Simulation summary

At the PBE0-1/3 level, SnSb2S2Te2 in R3m (remark: doubtful: the k-points may have missed a band edge, or a crossing of bands) shows a calculated band gap of 0.45 eV.

According to DFT-PBEsol, MgAuCsTe2 in Cmme (+1.5% biaxial strain in the (010) plane) has a calculated band gap of 1.90 eV.

According to evGW@r²SCAN, TlHfS2Cl in P21/m (+3% uniaxial strain along [010], other dimensions held) has a calculated band gap of 3.09 eV.

According to r²SCAN0+SOC, Au2CdSiSeTe3 in Cm (on the lattice of Ag2CdSiSeTe3) has a calculated band gap of 0.96 eV.

At the DFT-PBEsol level, NbW2Mo9 in Immm (+0.75% biaxial strain in the (010) plane) shows a calculated band gap of 0.00 eV.

According to DFT-HSE06, InCu2Ba2 in Immm has a calculated band gap of 0.00 eV.

At the DFT-HSE06 level, zinc-blende ZnSe in F-43m (+3% uniaxial strain along [111]) shows a calculated band gap of 2.27 eV. Experiment gives unstrained ZnSe (sphalerite, F-43m) a band gap of 2.58 eV (at Γ).

According to rVV10, mercuric cyanamide in P2_1/c (+1.5% biaxial strain in the (010) plane) has a calculated band gap of 1.66 eV.

According to evGW0@r²SCAN, ordered MgPb2Se2.5Te0.5 in P3m1 has a calculated band gap of 1.53 eV.

According to DD-r²SCANH, Zn2Be3S3Se2 in R3m has a calculated band gap of 3.42 eV.

According to DFT-HSE06, ScPd2Sb in I4/mmm has a calculated band gap of 0.00 eV.

According to r²SCAN0, ordered Ge0.5Si0.5SSe in C2 has a calculated band gap of 3.76 eV.

According to r²SCAN+D3(BJ), In2GaN3 in Pm has a calculated band gap of 0.33 eV.

According to DFT (LDA), Ga6N2P2SbAs in P1 (on the lattice of Al6N2P2SbAs) has a calculated band gap of 0.00 eV.

According to r²SCAN+D3(BJ), elemental sulfur in Cmcm has a calculated band gap of 1.31 eV. When S (Fddd) is measured, the band gap is 2.6 eV (300 K).

According to WC, MgCdSeTe in R3m (at 1 GPa) has a calculated band gap of 1.00 eV.

According to DFT-HSE06, Ga3NAs2 in P3m1 (+2.4% biaxial strain in the (10-10) plane, other dimensions held) has a calculated band gap of 0.00 eV.

According to r²SCAN+SOC, RhW4 in R-3m (on the lattice of Nb4Rh) has a calculated band gap of 0.00 eV.

According to PBE0, magnesium germanium nitride in P3m1 (-1% uniaxial strain along [0001]) has a calculated band gap of 2.19 eV. Experiment gives MgGeN2 (Pna21) a band gap of 4.28 eV (film, optical transmittance).

According to HSE12, ordered In1.5Ga0.5S1.5Se1.5 in R3 (-1% biaxial strain in the (0001) plane) has a calculated band gap of 0.72 eV.

According to ωB97X, ZnSc2O4 in R3m has a calculated band gap of 9.66 eV.

According to GW (G0W0 from r²SCAN), NiPtZr2Ge2 in R3m has a calculated band gap of 1.29 eV.

At the DFT-PBEsol level, Ga5HfSc2 in I4mm shows a calculated band gap of 0.00 eV.

According to DFT-HSE06, ordered Ta0.5Nb0.5Pd in P4/mmm has a calculated band gap of 0.00 eV.

At the DFT-HSE06 level, InPd2F8 in C2/m (+1% uniaxial strain along [010], other dimensions held) shows a calculated band gap of 0.00 eV.

At the DFT-r2SCAN level, CuSrBaAs2 in Cmc2_1 (remark: doubtful: it relaxed to a cell whose proportions differ from the given one's by over 8%) shows a calculated band gap of 0.00 eV.

At the sX-LDA level, InCs3P2 in Ibam shows a calculated band gap of 0.75 eV.

At the AM05 level, B6Ge in R-3m shows a calculated band gap of 0.00 eV.

According to PBEsol+U, K2CrO2 in P-3m1 has a calculated band gap of 0.00 eV.

At the r²SCAN+SOC level, L12 Co3Nb shows a calculated band gap of 0.00 eV.

At the B1WC level, zinc-blende gallium(III) antimonide shows a calculated band gap of 0.93 eV. When it is measured, the band gap is 0.67 eV (zincblende, 300 K).

At the DFT-HSE06 level, SnAg2MgSe4 in P-42m shows a calculated band gap of 0.98 eV.